monoclinic MnFeF₆ in C2 was studied in r²SCAN+U, where its cell volume per atom equals 13 A^3/atom.

Within r2SCAN, KMn2SbO in I4mm is found to have a cell volume per atom of 22 A^3/atom.

C2SbH6Cl in P21/m was studied in r²SCAN+rVV10, where its mass per unit volume equals 2.39 g/cc, its E_hull (compound itself excluded from the hull) equals 103 meV/atom and its crystal binding energy relative to isolated atoms equals 3.59 eV/atom.

cubic Fe₂WSi in Fm3̄m was studied in r2SCAN, where its net magnetization equals 0.0 μB/atom.

monoclinic Cs₃Cd₂F₇ in P2₁/m was studied in r²SCAN+rVV10, where its E_form equals -2.8 eV/atom.

Within r2SCAN, tetragonal EuFeO₂ in P4/mmm is found to have a maximum on-site magnetic moment of 6.59 μ_B, a magnetisation μ0M of 0.75 T, a magnitude of the spin polarisation of the Fermi-level density of states of 79 % and an energy of the lowest non-ferromagnetic order relative to the ferromagnetic state of -113 meV per magnetic atom.

In experiments on Ag2Se (β), the band gap is 0.07 eV. Within HSE06, orthorhombic silver(I) selenide in Cmcm is found to have a calculated bandgap energy of 1.0 eV.

Within r²SCAN+rVV10, orthorhombic iron orthoniobate in P2₁2₁2 is found to have a mass per unit volume of 5.42 g/cc and a crystal binding energy relative to isolated atoms of 6.26 eV/atom.

LiBe2(BO3)F2 in R32 was studied in r2SCAN, where its E_form equals -2.9 eV/atom.

Within r²SCAN+rVV10, RbLuSe2 in P63/mmc is found to have a net magnetization of 0.0 μB/atom.

Within rev-vdW-DF2, CuSn2P2 in R-3m is found to have a net magnetization of 0.0 μB/atom.

CaAs2O6 in Fddd (no spin) was studied in r²SCAN+rVV10, where its E_form equals -1.9 eV/atom.

orthorhombic calcium ferrate(IV) was studied in r²SCAN+U, where its cell volume per atom equals 11 A^3/atom.

Within r2SCAN, rhombohedral Ra₂MnReO₆ in R3̄m is found to have a mass per unit volume of 9.02 g/cc, an E_hull (compound itself excluded from the hull) of 18 meV/atom, a crystal binding energy relative to isolated atoms of 5.49 eV/atom and a DOS at EF of 0.28 per eV per atom.

Within HSE06, trigonal RaSrMo₂O₈ in P3̄m1 is found to have a net magnetization of 0.0 μB/atom.

Within DD-RSH-CAM with spin-orbit coupling, cubic Ba₂BiScO₆ in Fm3̄m is found to have a calculated difference between the lowest direct and fundamental band gaps (E_dir − Eg) in DD-RSH-CAM of 0.00 eV.

tetragonal BiHgOSF in P4/nmm was studied in optB86b-vdW, where its mass per unit volume equals 9.00 g/cc, its E_hull (compound itself excluded from the hull) equals 89 meV/atom and its DOS at EF equals 0.14 per eV per atom.

Within an optimally tuned hybrid (PBE-based, with a spin-orbit correction), hexagonal CuSc₃SiS₇ in P6₃ is found to have an offset of the lowest direct gap above the band gap, calculated with the optimally tuned hybrid of 0.00 eV.

tetragonal Mn₂GeO₆ in P4₂/mnm was studied in r2SCAN, where its degree of spin polarisation of a current flowing in the best direction equals 0.0 %, its largest altermagnetic splitting between spin-up and spin-down bands equals 0.00 eV, its average AM spin splitting equals 0.000 eV and its energy gain of the most stable altermagnetic configuration over the lowest non-altermagnetic one equals -7.3 meV per magnetic atom.

Within r²SCAN+U, orthorhombic Cs₂Co₂O₅ in Cmc2₁ is found to have an E_form of -1.2 eV/atom.

orthorhombic calcium metatantalate in Pmmn was studied in r2SCAN, where its net magnetization equals 0.0 μB/atom.

Within r²SCAN+rVV10, trigonal Ca₅Ni₁₃Ga₂ in P3̄m1 (remark: the magnetic order is undecided) is found to have a maximum on-site magnetic moment of 0.48 μ_B, a magnetisation μ0M of 0.10 T, a magnitude of the spin polarisation of the Fermi-level density of states of 13 % and an energy of the lowest non-ferromagnetic order relative to the ferromagnetic state of 0.0 meV per magnetic atom.

Within HSEsol, orthorhombic K₂Cd₂InP₃ in Amm2 is found to have a calculated bandgap energy of 1.2 eV.

In experiments on BaCa2Si3O9 (P-1), the density is 3.67 g/cm³ (walstromite). Within r2SCAN, triclinic BaCa₂Si₃O₉ in P1̄ is found to have a mass per unit volume of 3.71 g/cc, an E_hull (compound itself excluded from the hull) of -8 meV/atom and a crystal binding energy relative to isolated atoms of 6.33 eV/atom.

Within r²SCANh, orthorhombic LiZnAl₃P₄ in Fmm2 is found to have a net magnetization of 0.0 μB/atom.

Experimentally, In2Se3 (R-3m) has a volume of 27.85 Å³/atom (diffraction). Within r2SCAN, In2Se3 in Cc is found to have a cell volume per atom of 30 A^3/atom.

CdS2O7 in C2 was studied in r2SCAN, where its E_form equals -1.4 eV/atom.

cryolite (trisodium hexafluoroaluminate) was studied in r2SCAN, where its net magnetization equals 0.0 μB/atom.

Cu2HgI4 in I-42m (gap: HSE06, wavelength: 1550, thickness: 500) was studied in r²SCAN+rVV10, where its calculated Kane energy EP of the lowest direct interband transition equals 2.21 eV.

hexagonal ZrSe in P6₃/mmc (no spin) was studied in r2SCAN, where its incompressibility equals 117 GPa.

Cs2TlAgF6 in R-3m was studied in r2SCAN, where its mass per unit volume equals 5.67 g/cc, its E_hull (compound itself excluded from the hull) equals 40 meV/atom and its crystal binding energy relative to isolated atoms equals 3.44 eV/atom.

tetragonal CsBiFe₂O₅ in P4/mmm was studied in r²SCAN+rVV10, where its mass per unit volume equals 7.33 g/cc and its crystal binding energy relative to isolated atoms equals 4.61 eV/atom.